| crystal | symmetry | case | functional | remark | result | experimental value |
|---|---|---|---|---|---|---|
| AgBi$_{3}$O$_{6}$ | P2/m | - | HSE06 | - | a-axis lattice constant 3.980 Å; unit-cell edge length b 5.651 Å; c 6.943 Å; density 8.980 g/cc; average nearest-neighbour interatomic distance 2.125 Å; angle between the a and c axes of the conventional cell 100.3 degrees | - |
| lanthanum tantalate | I4$_{1}$/amd | on the lattice of LaVO4 | DD-RSH-CAM | - | calculated band gap E$_{g}$ 7.98 eV | - |
| copper aluminum disulfide | P6$_{3}$/mmc | -1.2% uniaxial strain along [11-20] | r²SCAN | - | total (electronic + ionic) dielectric constant 9.2 | unstrained CuAlS2 (I-42d): static permittivity = 7 |
| Sc4SnN2Se | P-6m2 | - | PBEsol | - | DOS near E$_{F}$ (about ±0.2 eV) 0.355 states/eV per atom; modulus of rigidity (Hill average) 88.13 GPa; aggregate Young's modulus Y (VRH) 214.2 GPa; elastic stiffness coefficient c$_{11}$ 242.9 GPa; elastic stiffness coefficient c$_{12}$ 67.27 GPa; elastic stiffness coefficient c$_{13}$ 65.09 GPa | - |
| Zr6Si2Al | P-62m | - | r²SCAN | - | cell volume per atom 20.3 A^3/atom | - |
| CuSn$_{4}$ | Ccce | +1% uniaxial strain along [010] | r²SCAN | - | lowest zone-center optical phonon frequency (negative if imaginary) 35.79 cm^-1 | - |
| BiO$_{5}$Ta | C2/c | - | PET-OMat-S (machine-learned potential) | without LO-TO splitting | ω$_{max}$(Γ) 876 cm^-1 | - |
| CsIr$_{3}$Rb$_{2}$S$_{6}$ | Cm | +1% biaxial strain in the (001) plane | PBEsol | - | cell volume per atom 21.3 A^3/atom | - |
| Mn2Fe3 | Fmmm | at 3 GPa | PBEsol | - | a-axis lattice constant 2.759 Å; unit-cell edge length b 3.903 Å; c 19.69 Å; density 8.693 g/cc; average nearest-neighbour interatomic distance 2.377 Å; shortest Mn–neighbor distance in the first coordination shell 2.357 Å | - |
| AgK$_{2}$O$_{4}$Sb | I$\bar{4}$ | - | AM05 | - | calculated lowest direct bandgap 0.878 eV | - |
| Al$_{4}$CdP$_{4}$Te | R3m | -2% uniaxial strain along [11-20] | HSE06 | - | calculated lowest direct bandgap 1.546 eV | - |
| Co$_{4}$Mo | I4/m | - | r²SCAN | without LO-TO splitting | ω$_{max}$(Γ) 246 cm^-1 | - |
| Br$_{6}$Pb$_{2}$Sn | R$\bar{3}$m | at 1 GPa | HSE06 | - | calculated lowest direct bandgap 2.922 eV | - |
| Co$_{2}$RuW | I$\bar{4}$m2 | - | LDA | - | calculated band gap E$_{g}$ 0.00 eV | - |
| STeTl | P1 | - | MACE-MPA-0 (machine-learned potential) | - | lowest zone-center optical phonon frequency (negative if imaginary) 31.20 cm^-1 | - |
| Al$_{2}$Co$_{4}$InMn | Pmmm | - | PBEsol+DMFT | - | maximum PM-phase persistent d-shell moment 3.200 μ_B; max. instantaneous d moment 3.432 μ_B | - |
| Hf3N4 | R-3m | - | r²SCAN | - | lowest zone-center optical phonon frequency (negative if imaginary) 60.60 cm^-1; lattice thermal conductivity at 300 K, averaged over x, y and z 7.296 W/m-K; lattice contribution to the thermal conductivity normal to the c axis at 300 K 8.194 W/m-K; lattice thermal conductivity in the c direction at 300 K 5.498 W/m-K; lattice thermal conductivity (κ$_{xx}$ + κ$_{yy}$ + κ$_{zz}$)/3 at 300 K with one isotope per element 7.315 W/m-K | - |
| BaRu$_{2}$Sn$_{2}$ | I4/mmm | - | PBEsol | - | cell volume per atom 23.4 A^3/atom | - |
| Sc4S4TeSe | Imm2 | - | r2SCAN+D3(BJ) | doubtful | m$_{e}$* 3.11 m_0 | - |
| RbPbTlBr6 | P312 | - | PBEsol+D3 | doubtful: it relaxed to a cell whose proportions differ from the given one's by over 8% | hole eff. mass (directional harmonic avg.) 1.729 m_0 | - |
| AuKSe | Pnma | - | PBEsol | - | hole eff. mass (directional harmonic avg.) 1.851 m_0; modulus of rigidity (Hill average) 4.60 GPa; aggregate Young's modulus Y (VRH) 11.73 GPa; highest Γ-point phonon frequency of the simulation cell 241.4 cm^-1; Poisson's ratio from the Hill-averaged bulk and shear moduli 0.274; polycrystalline longitudinal elastic wave velocity v$_{l}$ 1.657 km/s | - |
| Li$_{3}$Lu$_{2}$ScTe$_{6}$ | P$\bar{3}$1m | - | PBEsol | doubtful | total (electronic + ionic) dielectric constant 21.4 | - |
| Ba$_{2}$Ir | P6$_{3}$mc | - | PBEsol | - | DOS near E$_{F}$ (about ±0.2 eV) 0.657 states/eV per atom; modulus of rigidity (Hill average) 5.96 GPa; aggregate Young's modulus Y (VRH) 15.39 GPa; elastic stiffness coefficient c$_{11}$ 36.46 GPa; elastic stiffness coefficient c$_{12}$ 14.66 GPa; elastic stiffness coefficient c$_{13}$ 7.54 GPa | - |
| chalcopyrite BCuSe$_{2}$ | - | -1.5% biaxial strain in the (100) plane | revTPSS | - | calculated lowest direct bandgap 1.328 eV | - |
| IrTi | Pmma | - | PBEsol | - | cell volume per atom 14.7 A^3/atom | IrTi (P4/mmm): volume = 15.21 Å³/atom (diffraction) |
| BrS | Aea2 | at 2 GPa | r2SCAN+D3(BJ) | - | cell volume per atom 25.4 A^3/atom | BrS (Aea2) at ambient pressure: volume = 30.02 Å³/atom (diffraction) |
| Cu$_{3}$Pd | I4/mmm | - | BEEF-vdW | doubtful: it includes the strain energy of another functional's geometry | heat of formation -0.07 eV/atom | - |
| GaBAs2 | P-4m2 | at 9 GPa | PBEsol | without LO-TO splitting | ω$_{max}$(Γ) 653 cm^-1 | - |
| Au$_{2}$P$_{2}$S$_{3}$Se | P1 | - | r2SCAN+D3(BJ) | - | hole eff. mass (directional harmonic avg.) 0.737 m_0; highest Γ-point phonon frequency of the simulation cell 666.7 cm^-1; mixing energy relative to AuPS$_{2}$ and AuPSe$_{2}$ in the Cm structure 10.02 meV per atom | - |
| Ge$_{5}$Pb$_{3}$ | Amm2 | +2.25% biaxial strain in the (010) plane | LDA | - | lowest zone-center optical phonon frequency (negative if imaginary) 30.65 cm^-1 | - |
| BaBr$_{4}$Cs$_{2}$I$_{2}$Mg | I4/mmm | - | r²SCAN | - | density 3.928 g/cc; average nearest-neighbour interatomic distance 3.050 Å; a-axis lattice constant 8.177 Å; c 12.66 Å; mean bond length between the Ba site and its 6 nearest neighbours 3.208 Å | - |
| HfNi2Si3 | P-4m2 | - | HISS | without LO-TO splitting | ω$_{max}$(Γ) 390 cm^-1 | - |